Simulation summary

When rock-salt TiC is calculated with RPBE, the volume per atom is 10 Å³ per atom. As measured, TiC (Fm-3m) has a volume of 10.13 Å³/atom (diffraction).
We ran PET-OMat-S (machine-learned potential) on MnCuPd₂ (Pmmm) (remark: not the ground state; without LO-TO splitting) and found that its ω_max(Γ) is 214 1/cm.
We ran vdW-DF-cx on SrO₂ (I4/mmm) and found that its volume per atom is 14 Å³ per atom. Experimentally, it has a volume of 13.76 Å³/atom (diffraction).
When Ge2Si3C5 (P3m1) (-1.5% biaxial strain in the (0001) plane) is calculated with PET-OMat-S (machine-learned potential), the strain-induced change in total energy is 8.125 meV/atom and the ⟨σ∥⟩ (tension positive) is -8.135 GPa.
When Ag₆SiSb (Pmm2) is calculated with PET-OMAD-S (machine-learned potential), the formation energy is 0.1 eV/atom.
When ordered Cr₂Ga₀.₅Al₀.₅C (P6̄m2) is calculated with PET-MAD-S 1.6 (machine-learned potential), the volume per atom is 11 Å³ per atom.
We ran rVV10 on SbB₃N₄ (Imm2) (under 3 GPa pressure) and found that its volume per atom is 12 Å³ per atom.
We ran GGA-PBE on Ag₄VO₄ (I4̄) (biaxial ε∥ = +0.5%, (100) plane) and found that its volume per atom is 16 Å³ per atom.
When SnCdS₂ (P4/mmm) is calculated with PET-MAD-S 1.6 (machine-learned potential), the volume per atom is 22 Å³ per atom.
We ran PBE0@PBE on ordered Cd₀.₅Zn₀.₅Te (P3m1) (-1.5% uniaxial deformation along [112̄0]) and found that its computed VBM–CBM gap is 2.2 eV.
We ran PET-OMat-S (machine-learned potential) on W4Cr (R-3m) (-3% biaxial strain in the (11-20) plane) and found that its strain-induced change in total energy is 44.86 meV/atom and its ⟨σ∥⟩ (tension positive) is -16.58 GPa.
We ran mBJ on ScAl₃O₆ (Cm) (remark: doubtful) and found that its electron effective mass m* is 2.00 m_e.